Task: estimate the r2SCAN result for PdPt3 [Pm-3m].
Answer: Pd–Pt nearest-neighbor distance 2.78 Å

Task: estimate the r2SCAN result for Hf2NiPd3 [No. 99].
Answer: average Hf Bader charge 1.71 e, average Ni Bader charge -0.64 e and average Pd Bader charge -0.92 e

Q: What does r2SCAN give for Ca2CoRh4B4 [Fmmm] (remark: metallic, and in good metals electrons carry most of the heat)?
A: The K/μ is 1.75, the vl is 6.54 km s⁻¹, the shear sound velocity is 3.72 km s⁻¹, the average acoustic velocity is 4.14 km s⁻¹, the TD is 525 K and the lower limit of lattice thermal conductivity is 1.4 W/(m·K).

Task: estimate the r2SCAN result for ScNiPtGa [No. 164].
Answer: cell volume per atom 16 Å³/atom

Q: What does r2SCAN give for Ti3PdZn2 [No. 99]?
A: The imaginary part of the interband dielectric function at 0.5 eV is 43, the imaginary part of the interband dielectric function at 0.75 eV is 33, the imaginary part of the interband dielectric function at 1 eV is 36, the imaginary part of the interband dielectric function at 1.25 eV is 31, the imaginary part of the interband dielectric function at 1.5 eV is 27 and the imaginary part of the interband dielectric function at 2 eV is 26.

Q: What does r2SCAN give for HgNi2S3 [P-3m1]?
A: The imaginary part of the interband dielectric function at 0.5 eV is 47, the imaginary part of the interband dielectric function at 0.75 eV is 28, the imaginary part of the interband dielectric function at 1 eV is 19, the imaginary part of the interband dielectric function at 1.25 eV is 13, the imaginary part of the interband dielectric function at 1.5 eV is 18 and the imaginary part of the interband dielectric function at 2 eV is 17.

Q: What does r2SCAN give for GdLu3S6 [P21/m]?
A: The stiffness coefficient c44 is 41.8 GPa, the stiffness coefficient c55 is 41.5 GPa, the stiffness coefficient c66 is 26.8 GPa, the stiffness coefficient c15 is 2.0 GPa, the stiffness coefficient c25 is -0.9 GPa and the stiffness coefficient c35 is -8.5 GPa.

Q: What does r2SCAN give for FeRh6Zn5 [No. 71]?
A: The Fe-site Vzz is 0.47 ×10²¹ V/m² and the electric field gradient asymmetry η at the iron nucleus is 0.86.

Experiment gives CuFeS2 (I-42d) a shear modulus of 26.94 GPa (tetragonal chalcopyrite, ceramic, 300 K, derived from ultrasonic sound velocities), a Young's modulus of 69.9 GPa (tetragonal chalcopyrite, ceramic, 300 K, derived from ultrasonic sound velocities), a density of 4.088 g/cm³ (chalcopyrite, at STP) and a bulk modulus of 69.9 GPa (chalcopyrite, tetragonal, powder, high-pressure X-ray diffraction).
Q: What does r2SCAN give for chalcopyrite copper iron sulfide?
A: The G is 26.9 GPa, the E is 72.9 GPa, the Poisson's ratio (μ) is 0.35, the theoretical density is 4.23 g/cm^3, the modulus of hydrostatic compression is 83.5 GPa and the universal elastic anisotropy index is 0.52.

Q: What does r2SCAN give for HoAuSn [No. 186]?
A: The imaginary part of the interband dielectric function at 3 eV is 15 and the imaginary part of the interband dielectric function at 5 eV is 7.9.

Task: estimate the r2SCAN result for Sc3GaO [No. 221].
Answer: imaginary part of the interband dielectric function at 0.5 eV 1.6, imaginary part of the interband dielectric function at 0.75 eV 14, imaginary part of the interband dielectric function at 1 eV 16, imaginary part of the interband dielectric function at 1.25 eV 12, imaginary part of the interband dielectric function at 1.5 eV 14 and imaginary part of the interband dielectric function at 2 eV 18

Task: estimate the r2SCAN result for Heusler ScPd2In [No. 225].
Answer: Pd–In nearest-neighbor distance 2.83 Å and Sc–Pd nearest-neighbor distance 2.83 Å

In experiments on CsYHgSe3 (Cmcm), the band gap is 2.54 eV (single crystal, (001) face, single-crystal optical absorption).
Task: estimate the r2SCAN+SOC result for CsYHgSe3 [No. 63].
Answer: SOC-corrected r2SCAN band gap 1.80 eV

Q: What does r2SCAN+rVV10 give for Cs2CeBi2S6 [C2/m]?
A: The VB1–VB2 splitting is 0.40 eV.

Q: What does r2SCAN give for NbV2Rh [No. 40]?
A: The 450 nm reflectance is 62 %, the 550 nm reflectance is 69 %, the 633 nm reflectance is 70 % and the 650 nm reflectance is 69 %.

Q: What does r2SCAN+rVV10 give for Na4SrSb2 [No. 166]?
A: The Na–Sb nearest-neighbor distance is 3.02 Å and the Na–Sr nearest-neighbor distance is 3.57 Å.